First-principles data

compound  theory  modulus of elasticity in shear [GPa]  Young's modulus E [GPa]  experiment
zinc-blende MnTe  r²SCAN  12  33  MnTe (F-43m): Young's modulus 34 GPa (film, nanoindentation on the)